DFT-r2SCAN gives KTmAgO2 [P2/m] (remark: 4f moments left out) a net moment of 0.00 μB per atom. DFT-r2SCAN predicts that Zr3O2 [Amm2] has a density of 6.70 g/cm³, an energy above competing phases of 31 meV/atom, a cohesive energy of 6.87 eV/atom and a states at Fermi level of 0.17 per eV per atom. DFT-r2SCAN predicts that YTiBO5 [P-1] (no spin) has an energy of formation of -3.29 eV per atom. DFT-r2SCAN predicts that Ag2GaAlO4 [C2/c] has a density of 6.80 g/cm³, an energy above competing phases of 5 meV/atom and a cohesive energy of 4.74 eV/atom. r2SCAN+rVV10 predicts that Rh2SbTe6 [P-3m1] has an energy of formation of -0.29 eV per atom. DFT-r2SCAN predicts that Mn2TiO7 [C2221] has a computed band gap of 0.27 eV. r2SCAN+rVV10 predicts that NbVO4F2 [P21/c] has a volume of 15.2 Å³ per atom. r2SCAN+U predicts that a (110)-oriented Mn5SiO12 surface [Cmmm] has a surface energy of 1.45 J/m². DFT-r2SCAN predicts that TiRuO4 [P4/mmm] has a density of 6.39 g/cm³, an energy above competing phases of 253 meV/atom and a cohesive energy of 5.73 eV/atom. DFT-r2SCAN predicts that Ca3Co5AlSi6 [Imm2] has a density of 4.42 g/cm³, a cohesive energy of 4.56 eV/atom and a states at Fermi level of 0.403 per eV per atom. DFT-r2SCAN predicts that the (11-1) surface of Na5LiB6O12 [C2] has a surface energy of 0.41 J/m². DFT-r2SCAN gives TiRu3B2 [Pnma] (no spin) a volume of 11.2 Å³ per atom. DFT-r2SCAN gives CoGe7 [P-1] a density of 5.78 g/cm³, an energy above competing phases of 83 meV/atom, a cohesive energy of 3.93 eV/atom and a states at Fermi level of 0.14 per eV per atom. DFT-r2SCAN predicts that AgGaS2 [P3m1] has a volume of 18.9 Å³ per atom. As measured, AgGaS2 (I-42d) has a volume of 21.30 Å³/atom (diffraction). r2SCAN+U gives CoMn2O5 [Pm] a net moment of 0.00 μB per atom. r2SCAN+U+rVV10 gives CsBiMnCl6 [P312] a density of 3.28 g/cm³ and an energy above competing phases of 38 meV/atom. DFT-r2SCAN predicts that MgPtGa [P63/mmc] has a volume of 16.1 Å³ per atom. the RPA on formation and cohesion (on r2SCAN's orbitals) gives Y3ScP4 [Pm-3m] a formation energy by the RPA of -1.75 eV per atom and a cohesive energy by the RPA of 5.51 eV per atom. B3LYP gives Tl2WO6 [P321] a computed least direct gap of 2.56 eV, a computed band gap with spin-orbit coupling of 2.57 eV, a density of 9.31 g/cm³ and an energy above competing phases of 93 meV/atom. DFT-HSE06 predicts that calcium tetraborate [P41212] has a net moment of 0.00 μB per atom. r2SCAN+U gives Fe3CrO6 [Ia-3] a density of 5.08 g/cm³ and an energy above competing phases of 24 meV/atom. r2SCAN+rVV10, quasi-harmonic to first order predicts that Tl2HgCd3Te5 [Cm] has a mean linear thermal expansion at 300 K by r2SCAN of 10.6 10⁻⁶/K, a mean linear thermal expansion from 300 to 1000 K by r2SCAN of 10.8 10⁻⁶/K, a mean Grüneisen parameter at 300 K by r2SCAN of 0.94 and a thermal pressure coefficient at 300 K by r2SCAN of 1.12 MPa/K. DFT-r2SCAN predicts that Cs2TeI4Cl2 [C2/m] has a density of 4.17 g/cm³ and a cohesive energy of 2.38 eV/atom. DFT-r2SCAN predicts that LaPd3 [P63/mmc] has a volume of 18.8 Å³ per atom. Experimentally, LaPd3 (Pm-3m) has a volume of 18.89 Å³/atom (diffraction).